compound; symmetry; case; theory; remark; result; observed
B1 Li1 S2; R3m; under an applied pressure of 8 GPa; PBE0@PBE; -; computed smallest direct gap 3.249 eV; -
ScV2N2Br; P-6m2; -; PET-MAD-S 1.6 (machine-learned potential); -; energy of formation -1.11 eV per atom; -
B3 AlAs; -; -; DFT-PBE; -; "lattice constant a 5.732 Å; density 3.593 g/cm³; mean distance to the nearest neighbour 2.482 Å; shortest distance from As to its first shell of neighbours 2.482 Å; longest distance from As to its first shell of neighbours 2.482 Å"; a = 5.66 Å (zincblende, 291 K), density = 3.717 g/cm³ (zincblende, 300 K)
Ba2TiVO6; P4/mmm; +2% uniaxial strain along [001]; SevenNet-0 (machine-learned potential); -; volume 13.1 Å³ per atom; -
Al1 Ga3 P1 Sb3; Cm; -; DFT-PBE; -; mean distance from the Sb site to its 4 nearest neighbours 2.672 Å; -
CuBiOTe; P4/nmm; -1% biaxial strain in the (100) plane; PET-OMat-S (machine-learned potential); -; volume 19.7 Å³ per atom; -
gallium aluminum nitride GaAl7N8; Cm; -; DFT-PBEsol; -; mean electron mass 0.29 electron masses; -
HfZrNi2Sn2 intermetallic; R3m; under uniaxial strain of +1% in the [0001] direction; DFT (LDA); -; "hole mass (harmonic mean over directions) 0.584 m_e; energy relative to the unstrained cell 1.055 meV/atom; uniaxial stress, positive in tension 1.981 GPa"; -
NaTl3 intermetallic; Pm-3m; -; DFT-PBEsol; -; "density 9.763 g/cm³; mean distance to the nearest neighbour 3.369 Å; lattice constant a 4.765 Å; mean distance from the Tl site to its 12 nearest neighbours 3.369 Å"; -
rubidium iron telluride RbFeTe2; C2/c; +1.5% (100) biaxial strain, out-of-plane dimension fixed; DFT-r2SCAN; -; largest spin moment on one atom 3.343 μB; -
magnesium zinc oxide Mg3ZnO4; P4/mmm; -4.5% uniaxial deformation along [001], cell otherwise fixed; DFT (LDA); -; "energy relative to the unstrained cell 23.02 meV/atom; uniaxial stress, positive in tension -19.22 GPa"; -
Hg1 I2 N1 P1; Amm2; under an applied pressure of 2 GPa; rev-vdW-DF2; doubtful: the k-points may have missed a band edge, or a crossing of bands; mean electron mass 0.67 electron masses; -
clausthalite (PbSe); -; under an applied pressure of 2 GPa; GFN1-xTB (tight binding); -; volume 25.5 Å³ per atom; PbSe (Fm-3m) at ambient pressure: volume = 28.71 Å³/atom (diffraction)
hafnium oxide HfO2; Pbcn; under an applied pressure of 6 GPa; DFT-r2SCAN; -; hole mass (harmonic mean over directions) 2.449 m_e; -
ZrN; P63/mmc; -; rev-vdW-DF2; -; density of states within about 0.2 eV of the Fermi level 0.273 states/eV per atom; -
TmMn6Sn6; P6/mmm; -; DFT-PBE; -; energy of formation -0.12 eV per atom; -